{"compound": "B2NP", "space_group": "P3m1, No. 156", "method": "GGA-PBE", "mean atomic volume [Å³ per atom]": 8.9}
{"compound": "Ag2In", "space_group": "R-3m", "method": "GGA-PBEsol", "mean atomic volume [Å³ per atom]": 18.7}
{"compound": "RhO2", "space_group": "P42/mnm", "method": "vdW-DF-cx", "mean atomic volume [Å³ per atom]": 10.3}
{"compound": "Cs2AgBiBr6", "space_group": "Fm-3m", "system": "at 3 GPa", "method": "r²SCAN", "mean atomic volume [Å³ per atom]": 33.2}
{"compound": "InAuO2", "space_group": "P6_3/mmc, No. 194", "method": "PET-OMAD-S (machine-learned potential)", "mean atomic volume [Å³ per atom]": 14.6}
{"compound": "ordered In0.5Ga0.5N", "space_group": "P-4m2, No. 115", "method": "DFT-LDA", "mean atomic volume [Å³ per atom]": 12.9}
{"compound": "PtK2Br4", "space_group": "P4/mmm, No. 123", "system": "-1% (001) biaxial strain", "method": "PET-MAD-S 1.6 (machine-learned potential)", "mean atomic volume [Å³ per atom]": 33.1}
{"compound": "Al6WZr", "space_group": "P4/mmm, No. 123", "method": "r²SCAN", "mean atomic volume [Å³ per atom]": 16.0}
{"compound": "zinc-blende GaP", "system": "at a pressure of 1.5 GPa", "method": "GGA-PBEsol", "mean atomic volume [Å³ per atom]": 19.8, "experiment": "GaP (F-43m) at ambient pressure: volume 20.24 Å³/atom (diffraction)"}
{"compound": "D03 AlCu3", "system": "at a pressure of 15 GPa", "method": "PET-MAD-S 1.6 (machine-learned potential)", "mean atomic volume [Å³ per atom]": 11.0}
{"compound": "NiAs-type NiTe", "space_group": "P63/mmc", "method": "GGA-PBEsol", "mean atomic volume [Å³ per atom]": 17.7, "experiment": "volume 18.15 Å³/atom (diffraction)"}
{"compound": "hexagonal close-packed La", "method": "GGA-PBEsol", "mean atomic volume [Å³ per atom]": 34.5, "experiment": "La (Fm-3m): volume 37.03 Å³/atom (diffraction)"}
{"compound": "SrSnTe2", "space_group": "P4/mmm", "method": "PET-OMAD-S (machine-learned potential)", "mean atomic volume [Å³ per atom]": 33.7}
{"compound": "Mo2NbCN2", "space_group": "P3m1", "method": "GGA-PBE", "mean atomic volume [Å³ per atom]": 10.7}
{"compound": "SnInAg2", "space_group": "P4/mmm, No. 123", "method": "r²SCAN+rVV10+SOC", "mean atomic volume [Å³ per atom]": 20.6}
{"compound": "bcc W", "method": "GGA-PBEsol", "mean atomic volume [Å³ per atom]": 15.7, "experiment": "volume 15.85 Å³/atom (298 K, diffraction)"}
{"compound": "GaCaN", "space_group": "P4/nmm, No. 129", "method": "r²SCAN+D3(BJ)", "mean atomic volume [Å³ per atom]": 15.6, "experiment": "volume 16.05 Å³/atom (diffraction)"}
{"compound": "Ir3Hf", "space_group": "Pm-3m, No. 221", "system": "+1.2% (001) biaxial strain", "method": "GGA-PBEsol", "mean atomic volume [Å³ per atom]": 15.3, "experiment": "unstrained Ir3Hf (Pm-3m): volume 15.23 Å³/atom (diffraction)"}
{"compound": "Zn5La", "space_group": "P6/mmm, No. 191", "method": "DFT-LDA", "mean atomic volume [Å³ per atom]": 16.8, "experiment": "volume 18.36 Å³/atom (296 K, diffraction)"}
{"compound": "δ-Ni2Al3", "system": "+2% axial strain in the [0001] direction", "method": "PW91", "mean atomic volume [Å³ per atom]": 14.1}
{"compound": "Al5RhTa2", "space_group": "P4/mmm, No. 123", "method": "PET-OMat-S (machine-learned potential)", "mean atomic volume [Å³ per atom]": 16.0}
{"compound": "hexagonal La2O2S", "space_group": "P-3m1, No. 164", "system": "+0.8% (0001) biaxial strain", "method": "LAK", "mean atomic volume [Å³ per atom]": 20.6, "experiment": "unstrained La2O2S (P-3m1): volume 19.70 Å³/atom (diffraction)"}
{"compound": "4H-Ge", "space_group": "P63/mmc", "method": "GFN1-xTB (tight binding)", "mean atomic volume [Å³ per atom]": 24.4, "experiment": "Ge (Fd-3m): volume 22.63 Å³/atom (diffraction)"}
{"compound": "AlB2N2P", "space_group": "P3m1, No. 156", "system": "-2% (0001) biaxial strain", "method": "MACE-MPA-0 (machine-learned potential)", "mean atomic volume [Å³ per atom]": 9.4}